First-principles data

r2SCAN+D3(BJ)-ATM run on Ca2MgN6C6O6 (R-3) finished: ε(0) = 10.0
BLYP run on LiBr (P42/mnm) (remark: without LO-TO splitting) finished: maximum zone-center phonon frequency (no LO-TO splitting) = 349 1/cm [measured: LiBr (Fm-3m): highest zone-centre phonon 171 cm⁻¹ (film, 295 K, far-infrared transmission minimum)]
PET-OMat-S+D3(BJ) (machine-learned potential) run on zirconium trisulfide (P2₁/m, No. 11) finished: atomic volume = 20.2 Å3/atom
r2SCAN meta-GGA run on In₇N₂P₅ (R3m, No. 160) finished: calculated density = 5.163 g/cm³, avg. NN distance rNN = 2.395 Å, a = 3.998 Å, c-axis length = 68.76 Å, average In-site bond length (first coordination sphere) = 2.450 Å
DFT (PBEsol) run on WCo (P4/mmm) finished: ΘD (elastic) = 417.2 K
PET-OMat-S (machine-learned potential) run on TiPtSi (P6̄2m, No. 189) finished: enthalpy of formation = -0.95 eV per atom
DFT-LDA run on CaAlSi (P4/nmm, No. 129) finished: density of states N(E) averaged over approximately EF ± 0.2 eV = 0.649 states/eV per atom
DFT (PBEsol) run on W2MoPt (P4/mmm) finished: ΘD (elastic) = 361.4 K
r2SCAN-L run on Mg₃Zn₃S₂Se₂Te₂ (P1, No. 1) finished: theoretical bandgap energy = 1.75 eV
r2SCAN meta-GGA run on Ag₂Si (Immm, No. 71) (remark: without LO-TO splitting) finished: maximum zone-center phonon frequency (no LO-TO splitting) = 157 1/cm
HISS run on Fe2Mn2Al (R-3m) finished: net spin moment = 2.81 μB/atom
HSE06+D3 run on Mg₂Ga₂S₂Se₃ (P3̄m1, No. 164) finished: theoretical minimum direct energy gap = 1.672 eV
DFT (PBEsol) run on CuAs (P3̄m1, No. 164) finished: density of states N(E) averaged over approximately EF ± 0.2 eV = 0.381 states/eV per atom, ⟨vF⟩ = 7.387 10⁵ m/s, Drude ħω_p (rms average over x, y and z) = 6.201 eV, bare in-plane plasma frequency ωp,ab = 6.700 eV, unscreened plasma frequency along c = 5.057 eV, ρ × λ (directional average) = 11.12 10⁻¹⁶ Ω m²
DFT-LDA run on MgZn₃F₈ (Immm, No. 71) finished: conduction-band effective mass = 0.45 m₀
PBEsol+D3 run on K2HgSiSe4 (I-42m) finished: enthalpy of formation = -0.80 eV per atom
HSE06 hybrid DFT run on Ti₄Te₃Se (C2, No. 5) (remark: without LO-TO splitting) finished: maximum zone-center phonon frequency (no LO-TO splitting) = 286 1/cm
rVV10 run on HgP₂ (P3̄m1, No. 164) finished: lowest zone-center optical phonon frequency (negative if imaginary) = 18.39 1/cm
mBJ run on cubic CaZrO3 (Pm-3m) finished: theoretical minimum direct energy gap = 4.715 eV
PET-OMat-S (machine-learned potential) run on RbAu₃Te₂ (P3̄m1, No. 164) finished: G_VRH = 1.95 GPa, aggregate Young's modulus Y (VRH) = 5.30 GPa, elastic stiffness constant C11 = 8.27 GPa, elastic stiffness constant C12 = 5.09 GPa, elastic stiffness constant C13 = 5.76 GPa, elastic stiffness constant C33 = 6.36 GPa
r2SCAN meta-GGA run on SrAl2Te4 (I422), -1.5% biaxial strain in the (001) plane (remark: without LO-TO splitting) finished: maximum zone-center phonon frequency (no LO-TO splitting) = 352 1/cm
r2SCAN+D3(BJ)-ATM run on SrCaHgF6 (Imm2) finished: conduction-band effective mass = 0.71 m₀
PET-MAD-S 1.6 (machine-learned potential) run on Sc₅Al₃N₈ (R3̄m, No. 166) (remark: without LO-TO splitting) finished: maximum zone-center phonon frequency (no LO-TO splitting) = 756 1/cm
SevenNet-0+D3(BJ) (machine-learned potential) run on Sc₂TaNbO₈ (P1̄, No. 2) finished: enthalpy of formation = -3.15 eV per atom
DFT (PBEsol) run on LaPt2Sn2 (I4/mmm) finished: theoretical bandgap energy = 0.00 eV